Computed values

Task: estimate the LDA result for rhombohedral SnLa$_2$MgO$_6$ in No. 148.
Answer: electron band mass 0.92 m0

Task: estimate the rMS-RPBEl result for MoAs2 in Cmc21 (at 3 GPa).
Answer: volume 16.6 Å³ per atom
Experiment gives MoAs2 (C2) at ambient pressure a volume of 16.77 Å³/atom (diffraction).

Task: estimate the r²SCAN result for orthorhombic NiTiSi$_3$ in No. 65.
Answer: ρ$_{calc}$ 4.482 g/cm3, average nearest-neighbor distance 2.281 angstrom, unit-cell parameter a 3.824 angstrom, b 20.08 angstrom, c-axis length 3.682 angstrom and average Ti-site bond length (14 nearest neighbors) 2.894 angstrom

Q: What does LDA give for YGe2 in P6/mmm?
A: The volume is 20.7 Å³ per atom.

Q: What does r²SCAN give for rhombohedral FeTlF$_6$ in No. 148?
A: The electron band mass is 1.34 m0.

Task: estimate the PBEsol result for rhombohedral Ga$_6$InP$_3$As$_4$ in No. 160 (+2% biaxial strain in the (0001) plane).
Answer: electron band mass 0.04 m0

Q: What does PBEsol give for PtAg3 in P63/mmc (started as P63/mmc)?
A: The heat of formation is 0.18 eV per atom.

Q: What does r²SCAN give for monoclinic Sc$_4$SiGeS$_2$ in No. 10?
A: The unit-cell parameter a is 6.528 angstrom, the b is 3.770 angstrom, the c-axis length is 6.675 angstrom, the ρ$_{calc}$ is 3.686 g/cm3, the average nearest-neighbor distance is 2.684 angstrom and the interaxial angle β in the conventional cell is 109.0 deg.

Task: estimate the optB88-vdW result for triclinic C$_{14}$H$_{14}$Cl$_2$N$_2$OZn in No. 2 (remark: doubtful: it includes the strain energy of another functional's geometry).
Answer: heat of formation -0.23 eV per atom

Q: What does LDA give for SrScSb in I4/mmm?
A: The density of states within about 0.2 eV of the Fermi energy is 1.273 states/eV per atom.

Q: What does SCAN+rVV10 give for cubic Cu$_4$AgTa in No. 216?
A: The density of states within about 0.2 eV of the Fermi energy is 0.215 states/eV per atom.

Task: estimate the HSE06+D3 result for cubic neon in No. 225 (remark: doubtful: the pseudopotential, basis or grid may have caused an error).
Answer: elastic constant C$_{44}$ 3.09 GPa

Task: estimate the LDA result for tetragonal MnLiAs in No. 129 (remark: not the ground state; doubtful: it includes the strain energy of another functional's geometry).
Answer: heat of formation -0.22 eV per atom

Task: estimate the MACE-MPA-0 (machine-learned potential) result for orthorhombic Ti$_2$LaKO$_6$ in No. 38.
Answer: volume 12.3 Å³ per atom

Q: What does PBEsol give for Li4OBr2 in I4/mmm (-1% biaxial strain in the (110) plane)?
A: The electron band mass is 0.42 m0.

Q: What does HISS give for tetragonal Bi$_4$CuPd$_3$Sr$_2$ in No. 115 (-1.6% uniaxial strain along [100]) (remark: doubtful)?
A: The strain energy E$_s$ is 0.523 meV/atom.

Task: estimate the HSE06 result for orthorhombic Al$_6$NbTa in No. 38.
Answer: density of states within about 0.4 eV of the Fermi energy 0.115 states/eV per atom

Q: What does PBEsol give for tetragonal Cu$_2$SrO$_2$ in No. 141 (+2% biaxial strain in the (001) plane)?
A: The electron band mass is 0.38 m0.

Task: estimate the GLLB-SC result for β-trilithium nitride in No. 194 (+1.5% shear strain between [11-20] and [1-100]).
Answer: directional harmonic mean hole mass ⟨1/m$_h$*⟩⁻¹ 1.302 m0

Q: What does HSE06+D3 give for C6H2B2Cl2O4 in P-1 (remark: without LO-TO splitting)?
A: The maximum zone-center phonon frequency (no LO-TO splitting) is 3260 cm⁻¹.

Task: estimate the r²SCAN+D3(BJ) result for C5H8Cl8V2O5 in P21/c.
Answer: volume 15.0 Å³ per atom

Q: What does G0W0+BSE give for orthorhombic bismuth fluoride in No. 63?
A: The 589 nm reflectivity is 10.02 % and the optical constant n at 589 nm is 1.926.
When BiF3 (phase not stated) is measured, the refractive index is 1.74 (at 589 nm).

Q: What does BEEF-vdW give for monoclinic tungsten sulfide selenide in No. 12 (C2/m order with 55% unlike pairs) (remark: doubtful: it includes the strain energy of another functional's geometry)?
A: The ΔE relative to the C2/m ordered structure (65% unlike pairs) is 2.229 meV/atom.

Task: estimate the r²SCAN result for tetragonal RuTiSr$_2$O$_6$ in No. 123 (P4/mmm order with 67% unlike pairs).
Answer: volume 11.9 Å³ per atom

Q: What does optB88-vdW give for Cu2Sb-type manganese aluminum germanide (-2.25% biaxial strain in the (001) plane)?
A: The net magnetization is 0.61 μ_B/atom.
Measurements on unstrained MnAlGe (Cu2Sb type, P4/nmm) find a saturation moment per atom of 0.567 μB.

Q: What does r²SCAN+rVV10 give for rhombohedral Sb$_4$SSe$_3$Te$_2$ in No. 160 (-2% biaxial strain in the (0001) plane)?
A: The directional harmonic mean hole mass ⟨1/m$_h$*⟩⁻¹ is 3.021 m0.

Q: What does HSE06 give for hexagonal CaAs in No. 189 (+1% uniaxial strain along [0001], other dimensions held)?
A: The calculated minimum direct band gap is 1.510 eV.

Task: estimate the r²SCAN result for Ba2RhZnSe6 in Fm-3m.
Answer: net magnetization 0.28 μ_B/atom

Q: What does r²SCAN give for Mn2HfTeO8 in Cmmm (spins ferromagnetic) (remark: doubtful: it relaxed to a cell whose proportions differ from the given one's by over 8%)?
A: The net magnetization is 0.67 μ_B/atom.

Q: What does PBEsol give for orthorhombic PtIrRuMo$_3$ in No. 38?
A: The heat of formation is -0.15 eV per atom.

Task: estimate the OFR2 result for ZrCo2Al in Fm-3m.
Answer: net magnetization 0.25 μ_B/atom
In the lab, it shows a saturation moment per atom of 0.152 μB (at 4.2 or 5 K).

Task: estimate the HSE06 result for open-framework elemental silicon (Si24) (+1.6% uniaxial strain along [001], other dimensions held).
Answer: electron band mass 0.29 m0
As measured, unstrained Si (Fd-3m) has an electron mass of 0.26 mₑ (a conductivity mass).